In experiments on Si3N4 (Fd-3m), the shear modulus is 148 GPa (γ, spinel, nanoindentation) and the Young's modulus is 583.8 GPa (cubic spinel (gamma), ceramic, Brillouin scattering). We ran SevenNet-l3i5 (machine-learned potential) on spinel Si3N4 and found that its VRH shear modulus G is 238.9 GPa, its Hill Young's modulus EH is 583.0 GPa and its relative energy E_rel (reference: P63/m structure) is 147.6 meV per atom.
When Pb2CdMgO4 (P4mm, no. 99) (at p = 6 GPa) is calculated with DFT-LDA (remark: doubtful: the cell isn't fully relaxed), the calculated lowest direct band-gap energy E_dir is 1.156 eV.
When NiPdGe4 (R-3m, no. 166) is calculated with PET-OMat-S (machine-learned potential), the bulk modulus K is 94 GPa.
We ran DFT-LDA on AuGaAl2Sb4 (Cm) (remark: doubtful: it includes the strain energy of another functional's geometry) and found that its formation energy from the elements is -0.03 eV per atom.